Computed values

Q: What does PBEsol give for CsRbTeF4Br2 in I-4m2?
A: The bulk modulus is 13 GPa.

Q: What does PBEsol give for NbNi5 in F-43m (at 2 GPa)?
A: The density of states within about 0.2 eV of the Fermi level is 0.762 states/eV per atom.

Task: estimate the SevenNet-0 (machine-learned potential) result for RbNa2As in R-3m (remark: doubtful: it relaxed to a cell whose proportions differ from the given one's by over 8%; without LO-TO splitting).
Answer: top optical phonon 184 cm-1

Q: What does r2SCAN give for Ba₂MgInZn₂Ga₄ in C222, no. 21?
A: The longest distance from Ba to its first shell of neighbours is 3.643 Å.

Q: What does SevenNet-l3i5 (machine-learned potential) give for Cs₂SeSO₅ in P1, no. 1?
A: The energy of formation is -1.41 eV/atom.

Q: What does PBEsol0 give for BeZnS2 in P3m1 (-3% uniaxial strain along [1-100], other dimensions held)?
A: The theoretical smallest direct gap is 4.974 eV.

Task: estimate the HSE06 result for Li₂AlF₆ in P-3m1, no. 164.
Answer: theoretical band gap 0.00 eV

Task: estimate the MACE-MPA-0 (machine-learned potential) result for Zn₅TeSe₄ in Immm, no. 71.
Answer: volume 20.2 Å³/atom

Task: estimate the PET-OMat-S+D3(BJ) (machine-learned potential) result for α-quartz SiO₂ in P3₂21, no. 154 (+1% uniaxial strain along [0001]).
Answer: energy relative to the unstrained cell 0.392 meV/atom and uniaxial stress, positive in tension 0.994 GPa

Task: estimate the DD-RSH-CAM result for Ba₂MgF₆ in P-3m1, no. 164.
Answer: theoretical band gap 13.17 eV

Task: estimate the r2SCAN result for CuNiH₃ in Pm-3m, no. 221 (on the lattice of LiNiH3).
Answer: net moment 0.00 μB/atom

Q: What does PBEsol give for NaCaP in P-62m, no. 189?
A: The density is 2.342 g/cm³, the mean distance to the nearest neighbour is 2.885 Å, the lattice constant a is 7.346 Å, the lattice constant c is 4.281 Å and the mean distance from the Ca site to its 15 nearest neighbours is 3.393 Å.

Task: estimate the mBEEF result for TaPd₂ in C2/m, no. 12.
Answer: volume 15.2 Å³/atom
In the lab, TaPd2 (Immm) shows a volume of 15.36 Å³/atom (diffraction).

Task: estimate the r2SCAN result for Co₂Si₃ in P-3m1, no. 164.
Answer: resistivity from phonons at 300 K (in the basal plane) 24.70 μΩ cm, resistivity from phonons at 300 K (along c) 26.35 μΩ cm, electron-phonon coupling constant λ 0.211 and electrons' mean free path at 300 K 11.88 nm

Task: estimate the LDA result for KNaTl₂I₄ in P2/m, no. 10 (-1.5% uniaxial strain along [100]).
Answer: volume 37.6 Å³/atom

Task: estimate the PBEsol result for Rb₂Sb₂STe₃ in P1, no. 1.
Answer: elastic Debye temperature 108.0 K

Q: What does HISS give for ScZrCoZn in P4mm?
A: The theoretical band gap is 0.00 eV.

Task: estimate the PBEsol result for CaZn₃O₄ in R-3m, no. 166.
Answer: elastic constant C33 265.7 GPa, elastic constant C44 56.75 GPa, Poisson's ratio (Hill average) 0.342, longitudinal speed of sound in a polycrystal 6.405 km/s, transverse speed of sound in a polycrystal 3.135 km/s and elastic Debye temperature 478.2 K

Q: What does HSE06 give for ScNbIn in I4mm, no. 107 (remark: doubtful: the cell is unstable against strain in DFT)?
A: The elastic constant C11 is 82.56 GPa, the elastic constant C12 is 148.0 GPa, the elastic constant C13 is 94.33 GPa, the elastic constant C33 is 113.7 GPa and the elastic constant C44 is 105.9 GPa.

Task: estimate the vdW-DF2 result for beta-SrBr₂ in Fm-3m, no. 225.
Answer: volume 35.9 Å³/atom
In experiments on SrBr2 (P4/n), the volume is 32.08 Å³/atom (diffraction).

Task: estimate the LDA result for Rb₂LaBiTe₃S in Pm, no. 6.
Answer: volume 35.3 Å³/atom

Q: What does r²SCAN+rVV10 give for Zr₃S₄Te₂ in P3m1, no. 156?
A: The lowest optical phonon at the zone centre (negative if imaginary) is 20.35 cm⁻¹.

Q: What does r2SCAN give for Y2Cu2Te3S in Cm?
A: The hole mass (harmonic mean over directions) is 0.254 m_e, the shear modulus (Hill average) is 30.51 GPa, the Young's modulus (Hill average) is 77.87 GPa, the highest zone-centre vibration of the computed cell is 277.7 cm⁻¹, the energy of mixing from YCuS2 and YCuTe2 in the P3m1 structure is 52.28 meV/atom and the Poisson's ratio (Hill average) is 0.276.

Q: What does HSE06 give for MgSe2 in R-3m (+1.2% biaxial strain in the (0001) plane)?
A: The theoretical band gap is 0.87 eV.